First-principles data

CdZnTe<sub>2</sub> (space group Pmm2, no. 25) by evGW@r²SCAN -> calculated band gap 1.97 eV
double perovskite tricalcium tungstate by HSEsol+SOC -> calculated band gap 4.70 eV [experiment: band gap = 3.6 eV (powder, diffuse reflectance)]
Rb<sub>2</sub>ZnSnTe<sub>4</sub> (space group I-42m, no. 121) by MS2 -> calculated band gap 1.16 eV
AlBN<sub>2</sub> (space group R3m, no. 160), uniaxial strain ∥ [0001]: +1.6% by HSE -> calculated band gap 4.40 eV
KBiSTe (space group R3m, no. 160) by r²SCAN -> calculated band gap 1.74 eV
Ti<sub>2</sub>BTe (space group R-3m, no. 166) by HSE -> calculated band gap 0.00 eV
Sc<sub>3</sub>Zr (space group I4/mmm, no. 139) by optB88-vdW -> calculated band gap 0.00 eV
Al<sub>5</sub>P<sub>2</sub>As<sub>2</sub>N (space group R3m, no. 160) by r²SCAN -> calculated band gap 0.41 eV
Cs2CuAuI6 (space group I4/mmm) by r²SCAN -> calculated band gap 0.82 eV
Na<sub>2</sub>K<sub>3</sub>Br<sub>5</sub> (space group C2/m, no. 12) by HSE12s -> calculated band gap 5.49 eV
chalcopyrite CuBSe<sub>2</sub>, -4.5% (100) biaxial strain, out-of-plane dimension fixed by r²SCAN -> calculated band gap 1.41 eV
Zr6RhNi (space group Pm-3), on the lattice of Nb6RhNi by HSE -> calculated band gap 0.00 eV
PdAgCu (space group P3m1, no. 156) by HSE -> calculated band gap 0.00 eV
MgAu6In (space group P-6m2) by DFT-LDA -> calculated band gap 0.00 eV
In<sub>2</sub>GaAl<sub>2</sub>Sb<sub>5</sub> (space group Imm2, no. 44) by r²SCAN -> calculated band gap 0.69 eV
monoclinic TaGaOCl4 (space group C2) by optB88-vdW -> calculated band gap 1.85 eV
CdHgZn<sub>2</sub>Se<sub>4</sub> (space group P3m1, no. 156), shear strain of +6.75% between the [11-20] and [1-100] directions by DD-PBE0 -> calculated band gap 0.81 eV
LiNbO2 (space group R3m) by evGW@r²SCAN -> calculated band gap 2.66 eV
RhPdZnGe (space group P4mm, no. 99) by DFT-LDA -> calculated band gap 0.00 eV
C40 CrSi2 (space group P6222), +1.5% uniaxial strain along [11-20] by GW (G0W0@HSE06) -> calculated band gap 0.76 eV [experiment: unstrained CrSi2 (C40, P6222): band gap = 0.35 eV (single crystal)]
BaZn<sub>2</sub>AlGe (space group Fmm2, no. 42) by DFT-LDA -> calculated band gap 0.00 eV
BiSb<sub>3</sub>Te<sub>6</sub> (space group Pm, no. 6) by HSE06+D3(BJ) -> calculated band gap 0.32 eV [experiment: BiSb3Te6 (alloy, R-3m): band gap = 0.17 eV (FTIR absorption edge)]
W<sub>2</sub>Mo<sub>4</sub>RuAg (space group Pmmm, no. 47) by DFT-LDA -> calculated band gap 0.00 eV
AcF<sub>2</sub>I (space group P-3m1, no. 164), uniaxial strain ∥ [1-100]: -2.4% by HSE06+D3(BJ) -> calculated band gap 5.23 eV
KScO<sub>2</sub> (space group P6<sub>3</sub>/mmc, no. 194), lattice fixed to that of KLuO<sub>2</sub> by HSE -> calculated band gap 5.35 eV
silver aluminum sulfide (AgAlS<sub>2</sub>) (space group R-3m, no. 166), +2% (0001) biaxial strain, out-of-plane dimension fixed by HSE -> calculated band gap 2.75 eV [experiment: unstrained AgAlS2 (chalcopyrite, I-42d): band gap = 3.13 eV]
V<sub>2</sub>W<sub>3</sub>CN<sub>4</sub> (space group P3m1, no. 156) by AM05 -> calculated band gap 0.00 eV
Tl<sub>2</sub>CuAgS<sub>2</sub> (space group P-4m2, no. 115) by HISS -> calculated band gap 1.15 eV
cassiterite (tin dioxide), uniaxial strain ∥ [001]: +3.6% by WC -> calculated band gap 0.68 eV [experiment: SnO2 (P42/mnm): band gap = 3.5 eV (n-type electrode)]
CdHgSTe (space group R3m, no. 160), ε<sub>biax</sub> = -1.2% in the (10-10) plane by HISS -> calculated band gap 0.22 eV
MgLaAg<sub>2</sub>Hg<sub>2</sub> (space group P-3m1, no. 164) by HSE -> calculated band gap 0.00 eV
TaWV<sub>2</sub>S<sub>8</sub> (space group Pmm2, no. 25), ε<sub>biax</sub> = +0.8% in the (010) plane by PBEsol+DMFT -> calculated band gap 0.00 eV